Calculated properties

trigonal N3 Sc2 Ti1 (P-3m1) by r²SCAN -> phonon-limited resistivity at 300 K 24.1 μΩ cm
ZrSe2 (R-3m) by rVV10 (remark: without LO-TO splitting) -> highest zone-center phonon frequency 246 cm-1
monoclinic N1 P1 Y10 (P2/m) by HSE -> density of states within about 0.4 eV of the Fermi level 0.967 states/eV per atom, highest zone-centre vibration of the computed cell 391.4 cm⁻¹, energy of mixing from Y5N and Y5P in the R-3m structure 21.49 meV/atom
Ba2HFCl2 (P-4m2) by vdW-DF2 -> formation energy -2.76 eV/atom
KBaHgAs (F-43m) by GGA-PBEsol -> lowest optical phonon at the zone centre (negative if imaginary) 54.28 cm⁻¹, birefringence (extraordinary less ordinary index) 0.000
cubic In1 Zn1 Zr6 (Pm-3) by rev-vdW-DF2 -> density of states within about 0.2 eV of the Fermi level 0.664 states/eV per atom
Ta2Co (I4/mcm), -1% biaxial strain in the (110) plane by GGA-PBEsol (remark: doubtful: the average over energy may be far from the value at the Fermi level itself, and can even change the other way) -> density of states within about 0.2 eV of the Fermi level 0.820 states/eV per atom
rhombohedral Ag1 Ni1 Y1 Zn1 (R3m) by SevenNet-l3i5 (machine-learned potential) -> formation energy -0.31 eV/atom
monoclinic Ge1 K2 Na2 O4 (C2/m) by SevenNet-l3i5+D3(BJ) (machine-learned potential) -> volume 14.5 Å³/atom
trigonal lithium hexafluorozirconate by GGA-PBEsol -> mean electronic relative permittivity 2.371, long-wavelength refractive index (mean over directions) 1.540, birefringence (extraordinary less ordinary index) 0.011
orthorhombic Mo1 Nb5 (Cmmm), -2.4% uniaxial strain along [010] by LDA (VWN) -> density of states within about 0.2 eV of the Fermi level 1.244 states/eV per atom
monoclinic sodium nickelate (P21/c) by r²SCAN -> formation energy -1.40 eV/atom
rhombohedral B1 S1 Ta1 (R-3m) by HSEsol -> computed band gap 0.00 eV
tetragonal Al4 Cu1 Hg1 (P4/mmm) by r²SCAN -> density of states within about 0.4 eV of the Fermi level 0.271 states/eV per atom, highest zone-centre vibration of the computed cell 350.5 cm⁻¹
hexagonal Ga1 Ti1 Zn1 (P-6m2) by HSEsol -> elastic constant C13 64.03 GPa, elastic constant C33 235.5 GPa, elastic constant C44 101.0 GPa, Poisson's ratio (Hill average) 0.212, longitudinal speed of sound in a polycrystal 6.111 km/s, transverse speed of sound in a polycrystal 3.696 km/s
orthorhombic indium tantalate (Cmmm), +3% biaxial strain in the (001) plane by GGA-PBEsol -> energy relative to the unstrained cell 20.02 meV/atom, mean in-plane stress, positive in tension 8.794 GPa
rhombohedral B1 In4 N1 P4 (R3m), on the lattice of Ga4BNP4 by TPSS -> density of states within about 0.2 eV of the Fermi level 0.054 states/eV per atom
monoclinic Ag2 Al1 (C2/c) by r²SCAN -> computed band gap 0.00 eV
tetragonal indium(III) phosphide (P42/mnm) by PET-OMAD-S (machine-learned potential) (remark: without LO-TO splitting) -> highest zone-center phonon frequency 338 cm-1; vs observed: InP (F-43m): highest zone-centre phonon = 304 cm⁻¹ (at room temperature, by Raman scattering, on a single crystal)
rhombohedral Ga5 In2 P7 (R3m) by r²SCAN -> volume 21.8 Å³/atom
trigonal Al3 In3 P1 Sb5 (P3m1) by GGA-PBEsol -> computed band gap 0.00 eV
Cu2Al5 (C2/m) by r2SCAN+rVV10 -> density of states within about 0.2 eV of the Fermi level 0.320 states/eV per atom
rhombohedral La4 Sc1 (R-3m), at 1 GPa by WC -> density of states within about 0.2 eV of the Fermi level 1.676 states/eV per atom
orthorhombic As2 B5 N3 (Imm2) by PET-MAD-S 1.6 (machine-learned potential) -> volume 8.6 Å³/atom
AlB2-type VB2 (P6/mmm) by AM05 (remark: without LO-TO splitting) -> highest zone-center phonon frequency 948 cm-1
rhombohedral yttrium orthoaluminate (R-3) by GGA-PBEsol (remark: without LO-TO splitting) -> highest zone-center phonon frequency 669 cm-1
triclinic Br3 Hf2 I1 Se4 (P1) by HSE06+D3(BJ) -> hole mass (harmonic mean over directions) 1.308 m_e, energy of mixing from HfSe2I2 and HfSe2Br2 in the C2/m structure 6.704 meV/atom
triclinic Ag1 As1 Ge1 P2 Si1 (P1) by SevenNet-0 (machine-learned potential) (remark: doubtful: it relaxed to a cell whose proportions differ from the given one's by over 8%) -> bulk modulus 56 GPa
tetragonal Mg1 Se2 Te3 Zn4 (I-4m2), -1.2% uniaxial strain along [001] by PBEsol+U -> computed smallest direct gap 1.133 eV
cubic K1 O1 Rb1 (F-43m) by GGA-PBEsol -> median energy of the optical transitions 6.492 eV, Poisson's ratio (Hill average) 0.343, longitudinal speed of sound in a polycrystal 3.556 km/s, transverse speed of sound in a polycrystal 1.740 km/s, elastic Debye temperature 203.9 K
B31 nickel monosilicide, +1% biaxial strain in the (100) plane by HSE -> volume 11.9 Å³/atom; vs observed: unstrained NiSi (Pnma): volume = 12.09 Å³/atom (diffraction)
rhombohedral As2 Ga5 P2 Sb1 (R3m) by r2SCAN+D4 (remark: doubtful: the gap is so narrow that the bands may be crossed or inverted) -> computed smallest direct gap 0.115 eV